DFT results

SnWS2Te2 (P3m1, trigonal) by rev-vdW-DF2 => mean density of states in a window of roughly ±0.2 eV centred on EF 0.566 states/eV per atom
In4TeSeS2 (P3m1, trigonal) by DFT-LDA => formation energy -0.51 eV/atom
Mn3PO7 (R3m, rhombohedral) by MACE-MPA-0 (machine-learned potential) (remark: without LO-TO splitting) => ω_max(Γ) 955 cm⁻¹
Au4VO4 (I-42m, tetragonal), +3% uniaxial deformation along [001] by GGA-PBEsol => average volume per atom 15.0 Å³/atom
SnGeBi4Te8, two-dimensional crystal, uniaxial ΔL/L0 = +1.5% along the in-plane direction orthogonal to a shortest lattice vector by GGA-PBE => hole eff. mass (directional harmonic avg.) 0.678 m_e, elastic strain energy 1.102 meV per atom, uniaxial stress (tension positive) 1.051 N/m
NaCuNb2O6 (R3, rhombohedral) by MACE-MPA-0 (machine-learned potential) => average volume per atom 12.1 Å³/atom
Cu3In2AlO6 (C2/m), +3% biaxial strain in the (001) plane by GGA-PBEsol => ⟨σ∥⟩ (tension positive) 7.563 GPa
GeBi2Sb2Se7 (P3m1) by rVV10 (remark: doubtful: the gap is so narrow that the bands may be crossed or inverted) => computed direct gap Eg,dir 0.104 eV
In2AlN3 (P3m1), -2% biaxial strain in the (0001) plane by PBEsol+D3 (remark: doubtful: the gap is so narrow that the bands may be inverted) => hole eff. mass (directional harmonic avg.) 0.209 m_e
LiAg3Cl4 (P-43m, cubic), -3% equibiaxial strain in (001) by r²SCAN => elastic strain energy 1.322 meV per atom, ⟨σ∥⟩ (tension positive) -0.257 GPa
cubic perovskite CsCdF3 (Pm-3m), +1.2% shear strain between [001] and [110] by GGA-PBE => static k value 10.0
ZnHgSeTe (Pmm2, orthorhombic), in the unit cell of CdHgSeTe by GGA-PBE (remark: doubtful) => arithmetic mean of the Voigt and Reuss shear moduli 15.95 GPa, E_VRH 39.17 GPa, Hill-averaged Poisson ratio 0.228, longitudinal acoustic velocity (polycrystalline average) 2.775 km/s, aggregate shear-wave velocity VS 1.648 km/s, Debye temperature from elastic constants 168.7 K
Pr8MnFe3 (P63mc, hexagonal) by GGA-PBE => formation energy 0.29 eV/atom
hexagonal BN by r²SCAN (remark: doubtful: it includes the strain energy of another functional's geometry) => formation energy -1.37 eV/atom [experiment: formation enthalpy -250 kJ/mol (298 K, NIST-JANAF thermochemical tables)]
LiFeNb2O6 (Pmm2, orthorhombic), under 8 GPa pressure by GGA-PBEsol => net spin moment 0.31 Bohr magnetons per atom
AgIn (P-6m2, hexagonal), +1.5% uniaxial deformation along [11-20] by GGA-PBE => lowest zone-center optical phonon frequency (negative if imaginary) 64.82 cm⁻¹
TiNbGe2 (Cmmm), +2.4% shear strain between [010] and [001] by LAK => mean density of states in a window of roughly ±0.2 eV centred on EF 0.421 states/eV per atom
Ga4Al2P3As3 (P3m1, trigonal), -1% uniaxial deformation along [11-20] by r²SCAN (remark: doubtful) => electron band mass 0.29 m_e
Ba2CuSe3 (P-6, hexagonal) by DFT-LDA (remark: doubtful: it includes the strain energy of another functional's geometry) => formation energy -0.94 eV/atom
B2 CoAl, under 5 GPa pressure by r²SCAN => a 2.799 Å, calculated density 6.507 g/cm3, mean NN distance 2.424 Å, minimum first-shell distance around Al 2.424 Å, longest Al–neighbour distance in the first coordination sphere 2.424 Å, (V − V0)/V0 -2.356 % [experiment: CoAl (β, CsCl type, Pm-3m) at ambient pressure: a = 2.864 Å; CoAl (Pm-3m) at ambient pressure: density 6.04 g/cm³]
WVS4, sheet by r²SCAN => E_vac − EF 5.99 eV
Bi2Te (P-3m1, trigonal) by PET-OMat-S (machine-learned potential) (remark: doubtful: it includes the strain energy of another functional's geometry) => formation energy -0.09 eV/atom
ordered Zr0.25Ti0.75O2 (P-4m2, tetragonal), +1.5% uniaxial deformation along [110] by GFN1-xTB (tight binding) => elastic strain energy 1.106 meV per atom, σ (uniaxial, tension positive) 2.144 GPa
BaSrTi2O6 (P4/mmm) by GGA-PBEsol (remark: doubtful) => hole eff. mass (directional harmonic avg.) 1.150 m_e
B2 RuTi (Pm-3m) by DFT-LDA => bulk elastic modulus 249 GPa
Si2CN4 (Aea2, orthorhombic), +3.6% (001) biaxial strain, out-of-plane dimension fixed by GGA-PBE => mean NN distance 1.530 Å, minimum first-shell distance around C 1.228 Å, longest C–neighbour distance in the first coordination sphere 1.228 Å
Si7C (P3m1, trigonal), under uniaxial strain of +1.6% in the [11-20] direction, other dimensions fixed by r²SCAN (remark: doubtful: it includes the strain energy of another functional's geometry) => elastic strain energy 4.842 meV per atom
Ni3Ru2Al3 (Pmm2, orthorhombic) by GGA-PBEsol (remark: doubtful: it includes the strain energy of another functional's geometry) => formation energy -0.37 eV/atom
CrNbO4 (Cmmm), +2.25% uniaxial strain along [010] by GGA-PBEsol => mean density of states in a window of roughly ±0.2 eV centred on EF 0.184 states/eV per atom, spin polarisation near the Fermi level 93.28 %, maximum local spin moment 2.925 μB
Hf3Co3GeSi2 (P-6, hexagonal) by r²SCAN => mean density of states in a window of roughly ±0.2 eV centred on EF 0.615 states/eV per atom
PdAuSn8 (C222) by r²SCAN => mean density of states in a window of roughly ±0.2 eV centred on EF 0.343 states/eV per atom
Pb2HfNbO6 (R3m, rhombohedral), under 9 GPa pressure by GGA-PBEsol => average volume per atom 13.0 Å³/atom